DFT results

1T-HfTe$_2$, -3.6% biaxial strain in the (0001) plane, other dimensions held by r2SCAN+D3(BJ) => calculated band gap E$_g$ 0.00 eV
C15 TaV$_2$ (space group Fd-3m) by r2SCAN => volume per atom 14.9 A^3/atom; vs lab value: volume 15.29 Å³/atom (diffraction)
Cd3Hg2Se3Te2 (space group R3m), at 4 GPa by r2SCAN => length of lattice vector a 4.057 Å, cell parameter along the c axis 50.36 Å, volumetric mass density 8.538 g/cm3, average distance from each atom to its closest neighbor 2.842 Å, Hg-site bond length averaged over the 6 nearest neighbours 2.884 Å
InGa$_7$Se$_7$S (space group P3m1), +2% biaxial strain in the (0001) plane by PET-OMAD-S+D3(BJ) (machine-learned potential) => volume per atom 23.8 A^3/atom
Pt$_5$O$_8$ (space group F-43m) by r2SCAN => volume per atom 13.4 A^3/atom
Ti7Sn (space group I4/mmm) by r2SCAN+SOC => net magnetization 0.08 Bohr magnetons per atom
Ga2O3 (space group Pnma), +2.25% uniaxial strain along [100], other dimensions held by r2SCAN+D3(BJ) => calculated band gap E$_g$ 2.03 eV; vs lab value: unstrained Ga2O3 (β, C2/m): band gap 4.85 eV
RbCuC$_2$ (space group P4$_2$/mmc) by AM05 => formation enthalpy 0.41 eV per atom
C$_9$H$_5$N (space group P-1) by rVV10 => harmonic average of the effective mass of holes over crystal directions 2.875 mₑ
HfSnS$_2$Te$_2$ (space group P-3m1) by r2SCAN+D3(BJ) => volume per atom 26.3 A^3/atom
AlGaS$_3$ (space group R3m) by r2SCAN0 => calculated band gap E$_g$ 2.37 eV
Cr$_2$NiPt$_5$ (space group I4/mmm) by PET-OMat-S (machine-learned potential) => volume per atom 14.4 A^3/atom
W$_5$Ta (space group P4/mmm), -2% biaxial strain in the (001) plane by EAM (force field) => strain energy 19.80 meV atom⁻¹, mean in-plane stress σ$_∥$ (positive = tensile) -9.819 GPa
Cr$_2$AlC MAX phase by PBEsol => volume per atom 10.8 A^3/atom
BaO (space group Pm-3m), on the lattice of SrO by r2SCAN (remark: doubtful) => harmonic average of the effective mass of holes over crystal directions 0.855 mₑ
Sb$_2$InSn (space group Cmmm) by PBEsol => volumetric mass density 7.117 g/cm3, average distance from each atom to its closest neighbor 3.015 Å, length of lattice vector a 6.030 Å, lattice parameter b 6.095 Å, cell parameter along the c axis 6.058 Å, Sb-site bond length averaged over the 11 nearest neighbours 3.597 Å
Sc$_2$MnGeO$_6$ (space group R3) by PBEsol => volume per atom 11.0 A^3/atom
LuMn$_2$Sn$_2$ (space group I4/mmm), -1.5% biaxial strain in the (100) plane by PBEsol (remark: not the ground state) => near-Fermi-level density of states (DOS, window half-width ≈ 0.2 eV) 1.020 states/eV per atom, highest spin moment of any atom 3.059 μB, strain energy 2.250 meV atom⁻¹, mean in-plane stress σ$_∥$ (positive = tensile) -1.251 GPa
Ti$_5$Fe$_4$Rh (space group P4/mmm) by r2SCAN+rVV10 (remark: doubtful) => formation enthalpy -0.37 eV per atom
SnGe7SeTe7 (space group Cm) by r2SCAN => harmonic average of the effective mass of holes over crystal directions 0.142 mₑ
La$_2$AsN (space group Fd-3m) by MACE-MPA-0+D3(BJ) (machine-learned potential) => volume per atom 22.8 A^3/atom
VAsO5 (space group P4/nmm) by HSE06+D3 => onset of the high-absorption region (α ≥ 10/μm) 4.394 eV, reflectance at 589 nm 11.00 %, real refractive index (589 nm) 1.992, Im(ñ) at 589 nm 0.000, real refractive index (193 nm) 2.123, Im(ñ) at 193 nm 0.407
Zr$_4$Se$_5$S$_3$ (space group Pm) by HSE06+D3(BJ) => calculated band gap E$_g$ 0.79 eV
C$_{10}$H$_6$Br$_2$AgI$_4$N$_2$ (space group P-1), at 3 GPa by HSE06+D3(BJ) => calculated band gap E$_g$ 0.00 eV